Within HSE03, MoO3-II is found to have a calculated widest gap near the Fermi level of 3.039 eV and a calculated gap between filled and empty levels of 3.039 eV. In the lab, MoO3 (α) shows a band gap of 3.0 eV (approximate, reported values vary from 2.7 to 3.2 eV).

Within PBE0@PBE, C substituting for N (site 2 of 8) in GeSi5N8 (space group Pm) (6.25% C) (remark: doubtful) is found to have a calculated widest gap near the Fermi level of 2.453 eV.

ordered MoS1.5Se0.5 (space group Pmm2) was studied in PBE+D3(BJ), where its calculated widest gap near the Fermi level equals 0.750 eV and its calculated gap between filled and empty levels equals 0.750 eV. In the lab, MoS1.5Se0.5 (alloy, P63/mmc) shows an optical gap of 1.79 eV (1 layer, photoluminescence).

PbBr2 (space group P3m1) was studied in HSE03, where its calculated widest gap near the Fermi level equals 3.169 eV and its calculated gap between filled and empty levels equals 3.169 eV. Experiment gives PbBr2 (Pnma) an optical gap of 3.93 eV (8 K, two-photon excitation spectroscopy).